DFT results

Al2CuNi (#123)
functional: LDA
formation enthalpy: -0.5 eV atom⁻¹

HfZr5N8 (I-4)
functional: PET-OMat-S (machine-learned potential)
formation enthalpy: -1.5 eV atom⁻¹

tetragonal HfSrO3
functional: rSCAN
formation enthalpy: -3.8 eV atom⁻¹
expt.: HfSrO3 (Pnma): formation enthalpy = -1784 kJ/mol, or -3.697 eV/atom (298 K, Kubaschewski's thermochemical tables)

Ga6InSb7 (#44)
functional: PBEsol
formation enthalpy: -0.1 eV atom⁻¹

perovskite MgGeO3 (Pnma)
functional: PBEsol+D3(BJ)
remark: doubtful: it includes the strain energy of another functional's geometry
formation enthalpy: -2.2 eV atom⁻¹
expt.: MgGeO3 (phase not stated): formation enthalpy = -1208.3 kJ/mol (298 K)

alpha-CsCl (Pm-3m)
functional: PBE+D3(BJ)
remark: doubtful: it includes the strain energy of another functional's geometry
formation enthalpy: -2.1 eV atom⁻¹
expt.: formation enthalpy = -2.295 eV/atom (298 K)

β-Y2Si2O7
functional: LDA
remark: doubtful: it includes the strain energy of another functional's geometry
formation enthalpy: -3.6 eV atom⁻¹

Ta2ScLaO8 (#82)
functional: PBE
formation enthalpy: -3.1 eV atom⁻¹

AuCoMoTi (#99)
functional: PBE
formation enthalpy: -0.1 eV atom⁻¹

Rh2CaO4 (#227)
functional: r²SCAN
remark: doubtful: it includes the strain energy of another functional's geometry
formation enthalpy: -1.5 eV atom⁻¹

VScCa2O6 (#87)
functional: LAK
remark: doubtful: it includes the strain energy of another functional's geometry
formation enthalpy: -3.3 eV atom⁻¹

Al2AgCo (#99)
functional: PBE
remark: doubtful: it includes the strain energy of another functional's geometry
formation enthalpy: -0.1 eV atom⁻¹